Simulation summary

crystal & symmetry & system & expt. & theory & remark & mean atomic volume [Å3/atom] \\
\hline
monoclinic ordered In$_{2.5}$Ga$_{0.5}$AsBi$_{2}$ & C2 & - & - & r²SCAN & - & 33.7 \\
AlB2P2Sb & P3m1 & - & - & r²SCAN & - & 16.8 \\
Ta4WRe & P4/mmm & - & - & PBEsol & - & 16.7 \\
monoclinic Pb$_{3}$SnSe$_{2}$S$_{2}$ & C2/m & - & - & HISS & - & 27.2 \\
tetragonal Fr$_{2}$MgH$_{4}$ & I4/mmm & - & - & r²SCAN+SOC & - & 20.5 \\
tetragonal ordered ZnGe$_{0.5}$Si$_{0.5}$As$_{2}$ & I-42m & - & - & MACE-MPA-0 (machine-learned potential) & - & 22.9 \\
monoclinic Al$_{2}$GaB$_{2}$P$_{5}$ & Cm & under uniaxial strain of +1.5% in the [010] direction & - & LDA & - & 16.2 \\
monoclinic Sr$_{2}$YScAg$_{2}$Se$_{6}$ & Cm & - & - & PBEsol & - & 24.4 \\
trigonal Si$_{3}$GeSn$_{2}$ & P3m1 & ε$_{biax}$ = -2.25% in the (0001) plane & - & MACE-MPA-0 (machine-learned potential) & - & 24.9 \\
monoclinic ZrSeTe & C2/m & - & - & r²SCAN+rVV10 & - & 28.6 \\
tetragonal AgMg$_{2}$GaO$_{4}$ & I-42m & - & - & r²SCAN & - & 12.6 \\
orthorhombic HfTa$_{2}$C$_{2}$ & Immm & - & - & MS-B86bl & - & 13.6 \\
orthorhombic GaBAsSb & Pmm2 & - & - & OFR2 & - & 20.4 \\
La2EuCaMg2 & I4/mmm & - & - & PBEsol & - & 33.0 \\
trigonal HfPt$_{4}$Se$_{9}$Te & P3m1 & ε$_{biax}$ = +1.6% in the (0001) plane & - & r²SCAN+rVV10+SOC & - & 22.6 \\
α-lithium iodate & - & pressurized to 10 GPa & LiIO3 (P63) at ambient pressure: volume = 13.44 Å³/atom (diffraction) & r²SCAN & - & 11.1 \\
monoclinic K$_{2}$CdCl$_{4}$ & C2/m & - & - & LDA & doubtful: it relaxed to a cell whose proportions differ from the given one's by over 8% & 24.7 \\
chalcopyrite CuGaSe2 & I-42d & - & volume = 21.76 Å³/atom (293 K, diffraction) & r²SCAN & - & 21.8 \\
tetragonal YBiV$_{2}$O$_{8}$ & I-4m2 & - & - & AM05 & - & 14.0 \\
tetragonal AgCuAl$_{2}$Se$_{4}$ & I-42m & - & - & HSE06 & - & 23.2 \\
BaN2 & C2/c & - & volume = 18.37 Å³/atom (295 K, diffraction) & MS1 & - & 18.7 \\
tetragonal barium antimonate (BaSb$_{2}$O$_{6}$) & P4/mmm & ε$_{biax}$ = -1% in the (001) plane & unstrained BaSb2O6 (P-31m): volume = 15.59 Å³/atom (294 K, diffraction) & PET-OMAD-S (machine-learned potential) & - & 14.0 \\
LaTaO4 & I41/a & - & LaTaO4 (Cmc21): volume = 13.63 Å³/atom (diffraction) & r²SCAN & - & 14.1 \\
monoclinic ordered Sn$_{0.5}$Ge$_{0.5}$S$_{0.25}$Te$_{0.75}$ & Pm & - & - & rVV10 & - & 30.3 \\